Calculations on As2BaO11Ta2 (R-3c) (species: O2) with r2SCAN yield a reaction energy for O2 evolution of 3.37 eV per molecule and a first-step weight loss due to O2 release of 3.9 %. With r2SCAN, we obtain for AlBO3 (C2/c) a calculated band gap Eg of 7.46 eV. With optB86b-vdW, we obtain for As4IKO6 (P6/mmm) a net spin moment of 0.00 μB/atom. Calculations on BrGeLa (R-3m) with r2SCAN+rVV10 yield a net spin moment of 0.00 μB/atom. With r2SCAN+rVV10, we obtain for high-temperature hexagonal Al2BaO4 a calculated direct gap Eg^dir of 4.60 eV. Measurements on Al2BaO4 (P63) find an optical gap of 6.5 eV (roughly, at 10 K, by ultraviolet excitation spectroscopy, on a powder). Calculations on F–Si(NH)–Si–NH2 dimers at +1% strain with Quantum ESPRESSO (PBE, equivalent core) yield a Si 2p CLS (right atom) of 0.48 eV. With a learned potential, on a structure that the potential relaxed and DFT didn't, we obtain for Ge8HPd2Pt2Rh4 (Pc) a mean atomic volume of the structure optimised with a machine-learned potential and not with DFT of 24.92 Å3/atom, an E_f (MLIP energy and geometry, not DFT-relaxed) of -0.180 eV atom⁻¹ and a ML-potential decomposition energy (negative if stable, structure relaxed by the potential and not by DFT) of 364 meV atom⁻¹. Calculations on the MoC–HfO2–SiO2 trilayer (HfO2 thickness 1.8 nm, SiO2 thickness 0.7 nm, cap-plane Al count 1, O-plane N count 2) with drift-diffusion with the PBEsol barrier (HSE06 oxide band edges) yield a threshold voltage of 0.0591 V and a channel sheet density Ns of 10.1 10¹²/cm². Calculations on BrNbO2 (P21/m) with r2SCAN+rVV10 yield a net spin moment of 0.00 μB/atom. With r2SCAN, with faces that PET-OMat relaxed and DFT didn't, we obtain for NiBe3Al2 (R-3m) (face: (0 0 1)) an E_f of a 5 nm particle (ML-relaxed slabs, no DFT relaxation) of -0.172 eV atom⁻¹. Calculations on O2Po (Fm-3m) with r2SCAN yield a calculated density of 9.85 g/cm³ and a crystal binding energy relative to isolated atoms of 3.60 eV atom⁻¹. Experimentally, it has a density of 8.9 g/cm³ (cubic, 298 K). Calculations on AuN2Zr3 (Cmcm) with r2SCAN yield an enthalpy of formation of -1.51 eV atom⁻¹.